{"formula": "Sr2SnO4", "sg": "Cmce", "case": "Fe substituting for Sn, 1 in 4", "xc": "DFT (PBEsol)", "net spin moment of the cell [μB]": 4, "largest spin moment on one atom [μB]": 3.046}
{"formula": "Ca2 Ga1 In1 N2", "sg": "#99", "case": "neutral gallium-on-nitrogen antisite defect (Ga_N) (next to 1 Ga), 24-site supercell, all Δμ = 0 relative to the elemental phases", "xc": "PET-MAD-S 1.6 (machine-learned potential)", "defect formation energy [eV]": 3.97}
{"formula": "Co1 Cu2 Ni2", "sg": "#164", "xc": "hybrid DFT (HSE06)", "remark": "doubtful: the cells may be in different spin or electronic states, so their differences needn't come from the stated change", "net moment [μB per atom]": 0.69}
{"formula": "In1 Pt1 Y2", "sg": "#123", "case": "(110) surface plane, film thickness 5.0 Å", "xc": "PET-OMat-S (machine-learned potential)", "surface energy [J/m²]": 0.84}
{"formula": "Al1 F1 O4 Se1", "sg": "#2", "case": "neutral oxygen interstitial (O_i), 28-site supercell, all Δμ = 0 relative to the elemental phases", "xc": "WC", "remark": "doubtful: it includes the strain energy of another functional's geometry", "defect formation energy [eV]": 2.16}
{"formula": "WC-type RuB", "case": "substitutional magnesium impurity at the ruthenium site (Mg_Ru), sublattice concentration 1/18", "xc": "r2SCAN+SOC", "remark": "doubtful: it includes the strain energy of another functional's geometry", "substitution energy [eV]": 2.44}
{"formula": "Ni2 Si2 Ti1 W1", "sg": "#11", "case": "substitutional manganese impurity at the nickel site (Mn_Ni) (site 2 of 2), sublattice concentration 1/8", "xc": "v2-sregTM", "density of states within about 0.4 eV of the Fermi level [states/eV per atom]": 0.576}
{"formula": "Ta4AuSiC2", "sg": "P-6m2", "xc": "MACE-MPA-0 (machine-learned potential)", "bulk modulus [GPa]": 207}
{"formula": "CaSnO3", "sg": "R-3", "case": "(11-20) surface, 8.3 Å film", "xc": "DFT (r2SCAN)", "ionization potential [eV]": 6.51, "lab value": "CaSnO3 (Pnma): ionisation energy 8.207 eV (film, 17 nm, in situ UPS)"}
{"formula": "Au4 Pd3 Sc2", "sg": "#12", "xc": "HSE12", "density of states within about 0.4 eV of the Fermi level [states/eV per atom]": 0.341}
{"formula": "Al3 Co1 Ir1 Rh1", "sg": "#99", "case": "(110) surface plane, film thickness 4.2 Å", "xc": "hybrid DFT (HSE06)", "spin polarisation near the Fermi level [%]": -12.56, "largest spin moment on one atom [μB]": 1.768}
{"formula": "Zn4CuNiSe8", "sg": "F-43m", "xc": "WC", "remark": "doubtful: it includes the strain energy of another functional's geometry", "energy of mixing from Zn5NiSe8 and Cu5NiSe8 in the F-43m structure [meV/atom]": 15.19}